DFT results

1. Cu (001), 7.3 Å film: SevenNet-0 (machine-learned potential) surface energy per unit area 1.50 J/m2; vs observed: Cu (Fm-3m): mean surface energy 1.73 J/m² (at high temperature, in vacuum or inert gas, zero creep)
2. Fe2Co5 in C2/m: DFT-PBE D(E) averaged from about 0.2 eV below to about 0.2 eV above EF 0.969 states/eV per atom, spin polarisation of the electronic states near the Fermi level -60.14 %, maximum local spin moment 2.462 μB
3. La3 O6 Y1 in P3m1, F on the O site (site 2 of 6), 16.7% F: hybrid DFT (HSE06) (remark: doubtful: the moment doesn't fit the electron count, so bands are partly filled on this k-mesh) computed widest DOS gap near the Fermi level EF 3.746 eV, computed E_LUMO − E_HOMO 0.000 eV, total spin magnetic moment of the cell 0.874 μB, maximum local spin moment 0.300 μB
4. Hf2 O8 Si1 Sn1 in I-4m2, Y on the Hf site (4-fold site), 1 in 4: DFT-PBEsol lattice parameter a 6.773 Å, c-axis length 6.398 Å, average distance from the dopant site to its 4 nearest neighbors 2.149 Å, relative change in volume per atom 3.374 %
5. Bi2 Ca1 (010) in Cmcm, 8.4 Å film: DFT-PBEsol computed band gap Eg 0.00 eV; vs observed: bulk Bi2 Ca1 (Cmcm): band gap 0 eV (a metal, no gap)
6. Bi3 Sb1 Te6 in Cm: r2SCAN+D3(BJ) volume 34.5 Å3/atom
7. Mg1 S1 Se1 Zn1 in P3m1: DFT-PBE volume 23.4 Å3/atom
8. Ge4 Pb1 Si3 in P-4m2, neutral Si-on-Ge antisite (next to 2 Pb and 2 Si), 32-atom cell, from the pure elements: revPBE (remark: doubtful: it includes the strain energy of another functional's geometry) formation enthalpy 0.00 eV
9. Al1 Ga3 N2 P2 in Pm: rSCAN computed E_LUMO − E_HOMO 0.000 eV
10. chalcopyrite MgSiAs2 in I-42d: DFT-PBE computed band gap Eg 1.16 eV; vs observed: band gap 1.83 eV
11. In1 Li3 (110) in Fm-3m, 7.0 Å film: RPBE (remark: doubtful) D(E) averaged from about 0.2 eV below to about 0.2 eV above EF 0.430 states/eV per atom
12. Si2N2O, (110) film, about 9 Å thick: DFT (LDA) computed band gap Eg 3.84 eV